Calculated properties

At the PBE level, Sn₃Si₄Ge₇ [R3m] (+1.5% (0001) biaxial strain) shows an ε_zz (z normal to the (0001) plane) of -0.570 %. At the PBEsol level, KBiHf₂O₆ [Amm2] shows a cell volume per atom of 13.9 Å^3/atom. According to r2SCAN, ZrSiO4 [P2] has an E_f of -3.20 eV atom⁻¹. In the lab, ZrSiO4 (phase not stated) shows a formation enthalpy of -2033.4 kJ/mol, or -3.5125 eV/atom (298 K). According to PBE+D3(BJ), Sr₃Fe₂O₅Br₂ [I4/mmm] (+1.5% (001) biaxial strain) (remark: not the ground state) has an a-axis lattice constant of 3.976 Å, a c of 25.07 Å, a mass density of 5.149 g/cm3, a mean NN distance of 2.317 Å, a shortest bond length from Sr to its first coordination sphere of 2.539 Å and a distance from Sr to its farthest first-shell neighbor of 2.870 Å. In experiments on unstrained Sr3Fe2O5Br2 (I4/mmm), a = 3.955, c = 25.415 Å (diffraction). At the BLYP level, an ultrathin sheet of VReS₄ (in-plane ε_xx = ε_yy = +1%) shows a hole effective mass (harmonic mean over directions) of 2.273 m_e. According to mBJ, Zr2HfSiO8 [Cmm2] has a hole effective mass (harmonic mean over directions) of 2.721 m_e. At the PBE level, Pt₃NiSi₄ [Pm] (+1% (001) biaxial strain) shows a distance from Ni to its farthest first-shell neighbor of 2.869 Å and an ε_zz (z normal to the (001) plane) of -0.981 %. According to MACE-MPA-0 (machine-learned potential), CoPd [R3̄m] has a relative total energy (P6̄m2 phase taken as zero) of -2.07 meV per atom. At the PBE level, Ta₂O₅ [Pbam] (-1.2% (010) biaxial strain) (remark: doubtful) shows a hole effective mass (harmonic mean over directions) of 4.523 m_e. At the PET-OMat-S (machine-learned potential) level, TaIrCo₂ [P4/mmm] shows an elastic tensor component C44 of 187.8 GPa. According to LDA, Hg2ClI [I4mm] has a cell volume per atom of 29.1 Å^3/atom. According to PBEsol, Cu3Pt [Imm2] has a D(E) averaged from about 0.2 eV below to about 0.2 eV above E_F of 0.404 states/eV per atom, a Fermi-surface average of v_F of 6.214 10⁵ m/s, a Drude ħω_p (rms average over x, y and z) of 6.272 eV and a direction-averaged resistivity scaling figure of merit (ρ_0λ) of 8.911 10⁻¹⁶ Ω m². At the PET-OMat-S+D3(BJ) (machine-learned potential) level, InAl2N3 [Cm] (+0.8% biaxial strain in the (100) plane) shows a cell volume per atom of 12.1 Å^3/atom. At the PBE level, ordered MgSe₀.₇₅S₀.₂₅ [Pm3̄m] (+2.4% [001]/[110] shear strain) shows a lowest optical phonon frequency at Γ (imaginary shown as negative) of 79.53 cm⁻¹, a mean clamped-ion dielectric constant of 6.251 and a polarization-averaged long-wavelength refractive index of 2.500. According to PBE, NbTiCoSi₂ [I4̄m2] has a net magnetization of 0.27 μB per atom. At the rev-vdW-DF2 level, SnGe [R-3m] shows a B_0 of 40 GPa. According to r2SCAN, Mn₂SeSO₈ [Amm2] has a net magnetization of 0.83 μB per atom. At the SCAN level, AlAsS₂Se₂ [P4̄] shows a calculated bandgap energy of 1.41 eV. According to r2SCAN, rutile (TiO₂) has a lowest optical phonon frequency at Γ (imaginary shown as negative) of 77.76 cm⁻¹, a mean clamped-ion dielectric constant of 6.997 and a polarization-averaged long-wavelength refractive index of 2.645. In experiments on it, the electronic permittivity is 6.34 (average over crystal directions) and the refractive index is 2.9 (rutile, larger of the two principal indices). At the r2SCAN+D3(BJ) level, an ultrathin sheet of Bi₂Sb₂Te₃Se₃ (in-plane ε_xx = ε_yy = -1.6%) shows an E_vac − E_CBM of 4.65 eV. According to PBEsol, CdCuO₂ [P3m1] (+0.8% axial strain in the [0001] direction) has an electron spin polarization in an energy window around E_F of -30.24 %, an energy difference ΔE with respect to the unstrained lattice of 0.316 meV per atom and a uniaxial tensile stress (negative in compression) of 0.814 GPa. According to EAM (force field), hcp Au has a cell volume per atom of 17.0 Å^3/atom. Measurements on it find a volume of 17.77 Å³/atom (diffraction). At the MACE-MPA-0 (machine-learned potential) level, ZrTaC₂ [P4/mmm] shows a total energy with respect to the R3̄m-ordered phase of 43.53 meV per atom. At the r2SCAN level, an ultrathin sheet of VSe₂ (in-plane ε_xx = ε_yy = +1.5%) (remark: not the ground state) shows an electron spin polarization in an energy window around E_F of 82.35 % and a maximum local spin moment of 1.364 μB. According to PBEsol, Nb₂W₅ [C2/m] (+2% axial strain in the [100] direction) has a D(E) averaged from about 0.2 eV below to about 0.2 eV above E_F of 0.431 states/eV per atom, an energy difference ΔE with respect to the unstrained lattice of 5.907 meV per atom and a uniaxial tensile stress (negative in compression) of 5.641 GPa. At the PET-OMAD-S+D3(BJ) (machine-learned potential) level, Hg₆S₂Se₃Te [P3m1] (+2% (0001) biaxial strain) shows a cell volume per atom of 28.1 Å^3/atom. At the r2SCAN level, epsilon-Ti₂N [P4₂/mnm] (-1.6% (001) biaxial strain) shows a cell volume per atom of 12.0 Å^3/atom. Experiment gives unstrained Ti2N (P42/mnm) a volume of 12.37 Å³/atom (diffraction). At the LDA level, MoPtS₄ [P2/m] shows a cell volume per atom of 17.2 Å^3/atom. According to LDA, NaGe₅ [P4̄2₁m] (+2% uniaxial deformation along [110], cell otherwise fixed) has a D(E) averaged from about 0.4 eV below to about 0.4 eV above E_F of 0.206 states/eV per atom and a uniaxial tensile stress (negative in compression) of 2.641 GPa. According to SevenNet-0 (machine-learned potential), ordered ZnSe₀.₆Te₀.₄ [Imm2] (+2% axial strain in the [001] direction) has a cell volume per atom of 26.0 Å^3/atom. At the TPSS level, ordered W₀.₅Mo₀.₅O₃ [P4/n] (+1% (001) biaxial strain) (remark: doubtful) shows a cell volume per atom of 14.4 Å^3/atom. At the PBEsol level, ZnTe [F-43m] (+1.6% biaxial strain in the (001) plane, other dimensions held) (remark: doubtful) shows a mean clamped-ion dielectric constant of 9.276 and a polarization-averaged long-wavelength refractive index of 3.046. Experiment gives unstrained ZnTe (cubic, F-43m) an electronic permittivity of 7.3 (300 K). Experiment gives unstrained ZnTe (cubic, point group -43m, F-43m) a refractive index of 3.06 (single crystal, at 589 nm).